DFT results

Formula & Space group & Method & Computed band gap [eV] & experimental value \\
\hline
KNOF$_{2}$ & Pnma & hybrid DFT (HSE06) & 5.11 & - \\
CuMnTeO$_{6}$ & Pc & hybrid DFT (HSE06) & 1.00 & - \\
K$_{2}$HgSnSe$_{4}$ & I-42m & hybrid DFT (HSE06) & 2.41 & K2HgSnSe4 (tetragonal): band gap = 2.01 eV \\
cubic perovskite potassium trichlorostannate & - & hybrid DFT (HSE06) & 1.08 & - \\
GaSiO$_{3}$ & P1 & hybrid DFT (HSE06) & 4.59 & - \\
Sr$_{4}$CoNbO$_{8}$ & Cmmm & GW (G0W0 from HSE06) & 4.08 & - \\
TiAs$_{12}$O$_{20}$ & I23 & hybrid DFT (HSE06) & 4.00 & - \\
Gd$_{3}$ScO$_{6}$ & Ia-3 & DFT (r2SCAN) & 3.76 & - \\
LiTcO$_{4}$·3H$_{2}$O & P6$_{3}$mc & hybrid DFT (HSE06) & 5.05 & - \\
NbAsTe & Immm & r2SCAN+rVV10 & 0.00 & - \\
MgPd$_{4}$Au$_{4}$ & I4/mmm & DFT (r2SCAN) & 0.00 & - \\
Na$_{2}$NiSn$_{3}$O$_{8}$ & R3m & hybrid DFT (HSE06) & 3.65 & - \\
AcN & P63mc & r2SCANh & 0.86 & - \\
Sc3AlO6 & Ia-3 & hybrid DFT (HSE06) & 4.80 & - \\
Mg2GaSbO6 & R3 & DFT (r2SCAN) & 3.44 & - \\
BaIn$_{2}$P$_{2}$ & P2$_{1}$/m & QSGW & 1.23 & - \\
beryl (Be$_{3}$Al$_{2}$Si$_{6}$O$_{18}$) & - & hybrid DFT (HSE06) & 7.23 & band gap = 8.9 eV (single crystal, 300 K, estimate from VUV reflection and luminescence excitation spectra) \\
Ga$_{2}$GeTe & I-42d & G0W0 with spin-orbit coupling & 0.90 & - \\
CaMo$_{2}$O$_{4}$ & Fd-3m & r2SCAN+U & 3.03 & - \\
langasite-type La$_{3}$Ga$_{5}$ZrO$_{14}$ & - & hybrid DFT (HSE06) & 5.59 & - \\
Ga$_{4}$GeSb$_{2}$Se & I-4 & hybrid DFT (HSE06) & 0.82 & - \\
half-Heusler LiMgSb & - & hybrid DFT (HSE06) & 1.44 & - \\
BaCu5As3 & Cmcm & DFT (r2SCAN) & 0.00 & - \\
ZnTiNb$_{2}$O$_{8}$ & P2 & G0W0 with spin-orbit coupling & 4.33 & - \\